Calculated properties

| compound | space group | case | experiment | theory | remark | result |
|---|---|---|---|---|---|---|
| IrNbTiV(110) slab | F4̄3m | thickness t = 13.1 Å | - | HSE12s | - | electronic DOS in a window of about ±0.2 eV centered on the Fermi energy 0.643 states/eV per atom |
| SrAgP | P63/mmc | Ca substituting for Sr, 1 in 18 | - | PET-OMAD-S (machine-learned potential) | - | energy of substitution 0.1 eV |
| ordered PtS₀.₈Se₀.₆Te₀.₆ | P1 | P_S (site 4 of 4), 1/8 substitution | - | HSE06+D3(BJ) | - | electronic DOS in a window of about ±0.4 eV centered on the Fermi energy 0.136 states/eV per atom |
| As₄La₅S | Fmmm | - | - | rev-vdW-DF2 | - | electronic DOS in a window of about ±0.4 eV centered on the Fermi energy 0.228 states/eV per atom |
| Ti4CP2N | P-3m1 | S substituting for P, 1 in 8 | - | PBEsol | - | electronic DOS in a window of about ±0.4 eV centered on the Fermi energy 0.400 states/eV per atom |
| Ir₉NiRu₂ | P4/mmm | Ni_Ru (q = 0), 48-atom supercell, referenced to the pure elements | - | r2SCAN | - | formation energy E_f 0.5 eV |
| corundum-type indium oxide | R3̄c | Cu_In, Cu doping level: 6.25% | undoped In2O3 (corundum type, R-3c): band gap = 3.0 eV (approximate) | DD-RSH-CAM | - | calculated largest gap near EF 3.974 eV; calculated electronic gap between occupied and empty levels 3.974 eV; net spin magnetic moment per cell 2 Bohr magnetons; maximum spin magnetic moment on a single atom 1.375 Bohr magnetons |
| LaAg3Al | I4mm | - | - | r2SCAN+SOC | - | electronic DOS in a window of about ±0.4 eV centered on the Fermi energy 0.683 states/eV per atom |
| As₂In₆NP₃ | Pm | - | - | optB88-vdW | - | calculated electronic gap between occupied and empty levels 0.000 eV |
| T′-phase lanthanum cuprate | - | Lu_La, 1/10 substitution | - | PBEsol | - | electronic DOS in a window of about ±0.4 eV centered on the Fermi energy 0.245 states/eV per atom |
| KCuSe | P63/mmc | - | volume = 24.06 Å³/atom (diffraction) | HSE06 | - | mean atomic volume 25 Å^3/atom |
| K2Ag2GeSe4 | Fddd | (001) surface, 10.7 Å film | - | rSCAN | doubtful: it includes the strain energy of another functional's geometry | E_surf 0.2 J/m^2 |
| HfS₃Se₃Zr₂ | Cm | nanosheet, 1-layer slab | - | r2SCAN+D3(BJ) | doubtful | average electron effective mass 0.46 m₀ |
| CaCuMg | P6̄2m | - | - | SevenNet-l3i5 (machine-learned potential) | - | bulk modulus B0 40 GPa |
| CoGeMn₂ | F4̄3m | Rh_Co, 1/8 substitution | - | PBEsol | doubtful | energy of substitution -0.2 eV |
| CdHg₃S₆Zn₂ | P3m1 | - | - | HSE06 | - | lattice parameter a 4.058 Å; unit cell dimension c 20.04 Å |
| chromium silicon telluride | R3̄ | - | ordered moment = 2.8 μB (rhombohedral van der Waals layered, single crystal, for Cr, 2 K, isothermal magnetization) | r2SCAN+D3(BJ) | - | maximum spin magnetic moment on a single atom 3.319 Bohr magnetons |
| AgAu₂Cu₂Pd₂(001) slab | C2/m | thickness t = 5.9 Å | - | HSEsol | doubtful | electronic DOS in a window of about ±0.2 eV centered on the Fermi energy 0.212 states/eV per atom |
| Ta2S | P4/nmm | sheet, 2 layers | - | r2SCAN+SOC | - | workfunction 3.9 eV |
| CdPb₂SnTe₄ | P4mm | - | - | r2SCAN | - | ΔEf -0.4 eV/atom |
| CoNi₂ | - | (0001) slab, film thickness ~12 Å, {111}-oriented with respect to the parent cubic axes, Cu in place of the outermost Ni | - | PBEsol | - | workfunction 5.1 eV |
| BNbV | I4/mmm | - | - | r2SCAN | - | calculated electronic band gap 0.0 eV |
| ordered AlP₀.₄As₀.₄Sb₀.₂ | Cm | - | - | PET-OMAD-S (machine-learned potential) | - | Debye temperature derived from elastic moduli 378.5 K |
| CaHfPd₆ | P4/mmm | Ba_Ca, 1/4 substitution | - | PBEsol | - | energy of substitution 1.0 eV |